DFT results

We ran rev-vdW-DF2 on Ca2BiTaO6 [Pmm2] and found that its directionally averaged hole effective mass (harmonic mean) is 1.242 mₑ.

We ran r2SCAN on YAlO3 [R32] (-1% biaxial strain in the (0001) plane) and found that its out-of-plane strain normal to (0001) is 1.049 %.

We ran HSE06@PBE on ordered CdGe0.5Si0.5N2 [P21] and found that its calculated direct gap Eg,dir is 2.892 eV.

When Ga5AlSb6 [P3m1] (+1.5% biaxial strain in the (11-20) plane) is calculated with PBEsol, the strain energy is 3.782 meV atom⁻¹ and the average in-plane stress (tensile positive) is 1.428 GPa.

When ordered Zr0.5Hf0.5N [P-6m2] is calculated with MACE-MPA-0 (machine-learned potential), the softest optical mode frequency at q = 0 (negative if unstable) is 149.3 cm^-1.

When GeSi4 [R3m] (+3% uniaxial strain along [0001]) is calculated with SevenNet-0 (machine-learned potential), the V/N is 21.3 A^3/atom.

We ran RPBE on Pb2SSe [R-3m] (remark: doubtful: it includes the strain energy of another functional's geometry) and found that its formation energy from the elements is -0.55 eV atom⁻¹.

When CuCrWS4 [P2/m] is calculated with PBE, the formation energy from the elements is -0.42 eV atom⁻¹.

When tetragonal perovskite SrTaNO2 ((100)-plane biaxial strain: +4.5%, cell clamped out of plane) is calculated with r2SCAN, the CBM effective mass is 0.48 mₑ.

When zinc-blende ZnSe [F-43m] (+1% biaxial strain in the (001) plane) is calculated with GW (G₀W₀@PBE), the calculated electronic band gap is 2.27 eV. As measured, unstrained ZnSe (F-43m) has a band gap of 2.58 eV (298 K).

We ran GFN1-xTB (tight binding) on 2H-silicon (remark: without LO-TO splitting) and found that its highest phonon wavenumber at q = 0 (without LO–TO splitting) is 439 cm^-1. In the lab, it shows a highest zone-centre phonon of 516 cm⁻¹ (4-layer polytype, powder, Raman at room temperature).

We ran PBE on hexagonal titanium diboride and found that its V/N is 8.6 A^3/atom. Measurements on it find a volume of 8.55 Å³/atom (diffraction).